* tetragonal Ru$_{4}$Ir$_{2}$CoNi [P4/mmm], 1 + 1 superlattice: DFT-PBE formation energy 0.08 eV per atom
* SrPt2 [Fd-3m]: DFT-PBEsol (remark: doubtful: it includes the strain energy of another functional's geometry) formation energy -0.82 eV per atom
* TiSi2C3 [P63mc]: DFT-PBEsol formation energy -0.14 eV per atom
* WSeTe, sheet: optB88-vdW formation energy -0.18 eV per atom
* tetragonal LaCo$_{2}$Ge$_{2}$ [I4/mmm]: DFT-r2SCAN (remark: doubtful: it includes the strain energy of another functional's geometry) formation energy -0.52 eV per atom
* monoclinic TiPtSiGe [P2$_{1}$], 2 + 2 superlattice: PET-OMAD-S (machine-learned potential) formation energy -0.59 eV per atom
* tetragonal GaNiZn$_{2}$Sb$_{2}$ [P-4m2], 2 + 2 superlattice: MACE-MPA-0 (machine-learned potential) formation energy -0.04 eV per atom
* trigonal HfSTe [P3m1]: PBE+D3(BJ) formation energy -1.24 eV per atom
* LaYO3 [P3m1]: MACE-MPA-0 (machine-learned potential) formation energy -3.60 eV per atom
* NbMoSe2S2 [P-6m2], 2 + 2 superlattice: PBE+D3(BJ) formation energy -0.93 eV per atom
* triclinic Ge$_{2}$SiCAs$_{4}$O$_{2}$ [P1], 1 + 1 superlattice: DFT-PBEsol formation energy -0.23 eV per atom
* AsSbSe$_{2}$Te, sheet: PBE+D3(BJ) formation energy -0.04 eV per atom
* Co2FeSi [Fm-3m]: DFT-PBE formation energy -0.36 eV per atom; vs experiment: formation enthalpy = -154 kJ/mol (powder, 298 K, high-temperature direct synthesis calorimetry)
* CoO$_{2}$, sheet: rev-vdW-DF2 formation energy -1.00 eV per atom
* MnSSe [P2/m]: rev-vdW-DF2 formation energy -0.57 eV per atom
* trigonal Ga$_{3}$SbAs$_{2}$ [P3m1]: DFT-PBE formation energy -0.25 eV per atom
* HfTaNbC3 [P3m1]: DFT-r2SCAN formation energy -0.88 eV per atom
* monoclinic Ga$_{4}$PAsBiSb [Cm], 1 + 1 superlattice: PET-OMat-S (machine-learned potential) formation energy -0.14 eV per atom
* monoclinic NbSb$_{2}$ [C2/m]: PET-OMAD-S (machine-learned potential) formation energy -0.33 eV per atom
* tetragonal Sc$_{2}$Ag$_{4}$MgAl [P4/mmm], 1 + 1 superlattice: DFT-PBEsol formation energy -0.34 eV per atom
* BiSbSe$_{3}$, sheet: MS2 (remark: doubtful: it includes the strain energy of another functional's geometry) formation energy -0.28 eV per atom
* monoclinic In$_{4}$AsPSb$_{2}$ [Pm], 1 + 1 superlattice: SevenNet-0 (machine-learned potential) formation energy -0.14 eV per atom
* orthorhombic PtPdSiGe [Pmc2$_{1}$], 1 + 1 superlattice: DFT-PBE formation energy -0.52 eV per atom
* tetragonal AlInB$_{2}$Sb$_{4}$ [P-4m2], 2 + 2 superlattice: DFT-PBEsol formation energy 0.36 eV per atom
* trigonal Na$_{6}$BiP [P-3m1], 2 + 2 superlattice: revPBE+D3 (remark: doubtful: it includes the strain energy of another functional's geometry) formation energy -0.34 eV per atom
* hexagonal V$_{3}$Mn$_{3}$SnPb [P-6m2], 1 + 1 superlattice: DFT-PBEsol formation energy 0.12 eV per atom
* tetragonal Mg$_{2}$Cu$_{2}$SnSb [P-4m2], 1 + 1 superlattice: PET-OMat-S (machine-learned potential) formation energy -0.22 eV per atom
* trigonal CdHgTe$_{2}$ [P3m1]: SevenNet-0+D3(BJ) (machine-learned potential) formation energy -0.23 eV per atom
* Br6Cs2W [Fm-3m]: DFT-r2SCAN formation energy -1.35 eV per atom; vs experiment: formation enthalpy = -1132 kJ/mol (single crystal, 298 K)
* HCdOCl [P63mc]: DFT-PBEsol (remark: doubtful: it includes the strain energy of another functional's geometry) formation energy -1.15 eV per atom; vs experiment: formation enthalpy = -119 kcal/mol, or -1.29 eV/atom (298 K)
* tetragonal SrZnF$_{4}$ [P4/mmm]: PBEsol+D3(BJ) (remark: doubtful: it includes the strain energy of another functional's geometry) formation energy -3.12 eV per atom
* Ba2AsPBr2 [P1], 1 + 1 superlattice: DFT-r2SCAN (remark: doubtful: it includes the strain energy of another functional's geometry) formation energy -1.14 eV per atom